- rhombohedral PbMg(CO$_3$)$_2$ (#148): r2SCAN+rVV10 mass per unit volume 5.09 g/cm3, formation energy with respect to competing phases 1 meV atom⁻¹, atomisation energy per atom 5.64 eV atom⁻¹
- orthorhombic Li$_7$Ge$_2$O$_6$F$_3$ (#36): an optimally tuned hybrid (PBE-based, with a spin-orbit correction) calculated optimally tuned hybrid-functional separation between the lowest direct gap and the fundamental gap 0.07 eV
- orthorhombic AgErSe$_2$ (#19): r2SCAN mass per unit volume 7.39 g/cm3, formation energy with respect to competing phases 7 meV atom⁻¹ [experimental value: density = 7.32 g/cm³ (orthorhombic, AgErSe2 type, X-ray density)]
- tetragonal SrBeF$_4$ (strontium fluoroberyllate) (#141): r2SCAN mass per unit volume 3.48 g/cm3, formation energy with respect to competing phases 21 meV atom⁻¹, atomisation energy per atom 5.42 eV atom⁻¹
- cubic LuHgF$_3$ (#221): HSE06 calculated minimum direct energy gap 4.33 eV, mass per unit volume 8.37 g/cm3, formation energy with respect to competing phases 201 meV atom⁻¹
- hexagonal Ba$_2$CrOsO$_6$ (#187): HSE06 volume 13.6 Å³ per atom
- trigonal LiMg$_4$GaO$_6$ (#151): HSE06 calculated band gap E$_g$ 6.10 eV
- orthorhombic Pb$_2$MgF$_6$ (#41): HSE06 total magnetic moment per atom 0.00 μ_B/atom
- rhombohedral MoBr$_3$ (molybdenum tribromide) (#167): r2SCAN+rVV10 total magnetic moment per atom 0.00 μ_B/atom
- rhombohedral Ce$_3$O$_5$F$_2$ (#166), non-spin-polarized: r2SCAN ΔH$_f$ -3.76 eV atom⁻¹
- cubic PbSiF$_6$ (lead fluosilicate) (#225): r2SCAN total magnetic moment per atom 0.00 μ_B/atom
- orthorhombic Pt$_2$Al (#62): r2SCAN volume 14.6 Å³ per atom
- tetragonal HgWO$_4$ (mercury(II) tungstate) (#88): HSE06 volume 13.2 Å³ per atom [experimental value: HgWO4 (C2/c): volume = 13.47 Å³/atom (295 K, diffraction)]
- trigonal MoTe$_2$ (molybdenum ditelluride) (#156): r2SCAN+D4 total magnetic moment per atom 0.00 μ_B/atom
- monoclinic CuSe$_2$Cl (#14): r2SCAN+D4 ΔH$_f$ -0.37 eV atom⁻¹
- Cu6GeTe2 (R-3m): rev-vdW-DF2 total magnetic moment per atom 0.00 μ_B/atom
- ThAu2Si2 (I4/mmm): r2SCAN total magnetic moment per atom 0.00 μ_B/atom
- Lu2HgTe4 (P-3m1): r2SCAN+rVV10 volume 34.1 Å³ per atom
- orthorhombic GeH$_4$ (germanium tetrahydride) (#19): r2SCAN+rVV10 volume 12.8 Å³ per atom
- orthorhombic Mn$_2$FeSb$_2$ (#72): r2SCAN total magnetic moment per atom 1.20 μ_B/atom
- trigonal K$_2$AgCrCl$_6$ (#164): r2SCAN+U+rVV10 calculated band gap E$_g$ 2.01 eV
- Li3Tl3Br10 (P-1): r2SCAN+rVV10, under hydrostatic pressure B (hydrostatic compression) 19 GPa
- orthorhombic RbAuO$_2$ (#63): r2SCAN mean sound velocity (Debye average) 1.44 km/s, maximum speed of sound in any direction 5.40 km/s, slowest speed of sound in any crystal direction 1.02 km/s, Z$_{ac}$ (polycrystalline) 17.6 MRayl, minimum lattice thermal conductivity at room temperature (Cahill model) 0.42 W/m·K
- trigonal CdNi$_4$Mn$_7$F$_{24}$ (#149), transition: Curie: r2SCAN+U fit to orders, Monte Carlo Curie temperature T$_C$ by total-energy mapping 65 K
- Tc6N (P-31m): r2SCAN K$_0$ 329 GPa
- CrMoO4 (C2/m): r2SCAN largest site-resolved magnetic moment 2.29 Bohr magnetons, magnetic polarization J 0.00 T, FM stabilisation energy against the most favourable competing order -42 meV per magnetic atom
- tetragonal Y$_2$ZnGe (#119): BEEF-vdW volume 23.6 Å³ per atom
- Mn3SeS2 (Cmc21): r2SCAN mass per unit volume 3.78 g/cm3, formation energy with respect to competing phases 6 meV atom⁻¹, atomisation energy per atom 4.08 eV atom⁻¹
- orthorhombic BeSbF$_5$ (#62): r2SCAN+rVV10 ΔH$_f$ -2.89 eV atom⁻¹
- orthorhombic Au$_3$P$_3$H$_4$ (#24): r2SCAN total magnetic moment per atom 0.00 μ_B/atom
- Ag2MnPdF6 (P21/c): r2SCAN+U ΔH$_f$ -1.80 eV atom⁻¹
- hexagonal V$_3$B$_4$P (#187): PBE ΔH$_f$ -0.80 eV atom⁻¹